Calculated properties

SevenNet-0 (machine-learned potential) gives tetragonal Mo5NbPt2 [P-4m2] an average volume per atom of 16 A^3/atom. r2SCAN gives AgNi2GaF8 [Cmmm] an average volume per atom of 12 A^3/atom. PET-OMAD-S (machine-learned potential) predicts that orthorhombic molybdenum disilicide [Pnma] has an average volume per atom of 14 A^3/atom. In experiments on MoSi2 (I4/mmm), the volume is 13.42 Å³/atom (diffraction). r2SCAN gives orthorhombic Au2In4TiZr [Cmmm] an average volume per atom of 20 A^3/atom. SevenNet-0 (machine-learned potential) gives trigonal BaGa2MgZn2 [P-3m1] an average volume per atom of 23 A^3/atom. LDA gives AgGaTe2 [P-4m2] an average volume per atom of 29 A^3/atom. Experimentally, AgGaTe2 (I-42d) has a volume of 29.51 Å³/atom (diffraction). EAM (force field) predicts that CoPtPdNi [I-4m2] has an average volume per atom of 13 A^3/atom. PET-OMat-S (machine-learned potential) gives orthorhombic Pb2Se3Sr [Immm] an average volume per atom of 31 A^3/atom. SevenNet-0 (machine-learned potential) gives tetragonal CoP2U [P4/nmm] an average volume per atom of 16 A^3/atom. r2SCAN gives NaHF2 [Pnnm] an average volume per atom of 11 A^3/atom. Measurements on NaHF2 (R-3m) find a volume of 11.98 Å³/atom (diffraction). r²SCAN+rVV10 predicts that WMoO6 [Pm] has an average volume per atom of 12 A^3/atom. rev-vdW-DF2 predicts that monoclinic SSiTe [C2] has an average volume per atom of 30 A^3/atom. PBEsol gives SrAu2AgAl2 [P-3m1] an average volume per atom of 21 A^3/atom. PET-OMat-S (machine-learned potential) gives Sc4P3N [Pm-3m] an average volume per atom of 17 A^3/atom. PBEsol predicts that orthorhombic Ba2O5RbTa [Immm] has an average volume per atom of 17 A^3/atom. r2SCAN gives tetragonal Au4Cu4Ru [I4/mmm] an average volume per atom of 15 A^3/atom. PET-OMAD-S (machine-learned potential) predicts that V8N [P42/mnm] has an average volume per atom of 12 A^3/atom. MACE-MPA-0 (machine-learned potential) gives monoclinic C3OSTi6 [C2] an average volume per atom of 12 A^3/atom. MACE-MPA-0 (machine-learned potential) predicts that tetragonal Sn2Ta5W [P-4m2] has an average volume per atom of 18 A^3/atom. rev-vdW-DF2 gives ZnIn2Se4 [Cm] an average volume per atom of 27 A^3/atom. In the lab, ZnIn2Se4 (I-4) shows a volume of 26.60 Å³/atom (diffraction). PBEsol gives monoclinic Co3Ge3Si [Cm] an average volume per atom of 13 A^3/atom. r2SCAN gives rhombohedral BiCsK3O12Ta3 [R-3m] an average volume per atom of 13 A^3/atom. PET-OMAD-S (machine-learned potential) predicts that NbPd6Au2 [Immm] has an average volume per atom of 15 A^3/atom. PBEsol predicts that Pb2Sn2Se3Te [Pmm2] has an average volume per atom of 29 A^3/atom. r2SCAN gives rhombohedral Ni3Sn2 [R-3m] an average volume per atom of 15 A^3/atom. PBEsol predicts that hexagonal Cu3Ir [P63/mmc] has an average volume per atom of 12 A^3/atom. MEAM (force field) predicts that orthorhombic CuPt2 [Cmcm] has an average volume per atom of 14 A^3/atom. HSE06 predicts that BaMg2N2O8 [P-3] has an average volume per atom of 13 A^3/atom. r2SCAN predicts that monoclinic GaIn3N6Sc2 [C2/m] has an average volume per atom of 12 A^3/atom. HSEsol gives La3Rh2InGa2 [Amm2] an average volume per atom of 23 A^3/atom. r2SCAN predicts that SbVO4 [P21/c] (remark: not the ground state) has an average volume per atom of 11 A^3/atom. PBEsol predicts that hcp cobalt [P63/mmc] has an average volume per atom of 10 A^3/atom. In experiments on it, the volume is 11.07 Å³/atom (diffraction).